Simulation summary

PbSn3O8 (Cmmm) by HSE06 → calculated energy band gap 1.89 eV
ordered CaHf0.5Ti0.5O3 (P21/m) by HSE06 → calculated energy band gap 4.53 eV
GdGe26Si26P (R3m) by r2SCAN → calculated energy band gap 0.46 eV
In2WO6 (P321) by HSE06 → calculated energy band gap 4.28 eV
BiO(AsO4) (C2/c) by HSE06 → calculated energy band gap 2.39 eV
B3 aluminum phosphide by r2SCAN → calculated energy band gap 1.92 eV; vs experiment: band gap 2.52 eV (0 K, indirect)
Sm2Ge2O7 (samarium pyrogermanate) (Pnma) by HSE06 (remark: 4f levels left out) → calculated energy band gap 5.67 eV
CaS (calcium sulfide) (P63/mmc) by HSE06 → calculated energy band gap 3.39 eV; vs experiment: CaS (Fm-3m): band gap 4.4 eV (indirect)
ordered Cs0.9375Na0.0625CaIBr2 (Fmm2) by r2SCAN0 → calculated energy band gap 6.44 eV
Ba2Ca2SnTe5 (C2) by HSE06 → calculated energy band gap 2.16 eV
Ga3AlO6 (P-1) by evGW0 → calculated energy band gap 5.84 eV; vs experiment: Al0.5Ga1.5O3 (alloy, monoclinic beta, C2/m): band gap 5.15 eV (film, XPS energy loss onset)
MgAl8V3O16 (P1) by r2SCAN+U → calculated energy band gap 2.01 eV
HfGeTe (P4/nmm) by r2SCAN+rVV10 → calculated energy band gap 0.00 eV
Zn5NiS5 (I-4) by HSE06 → calculated energy band gap 1.36 eV
CuZn26O27 (I4/mmm) by r2SCANh → calculated energy band gap 2.18 eV
In7Ga24SbP32 (P-43m) by r2SCANh → calculated energy band gap 0.62 eV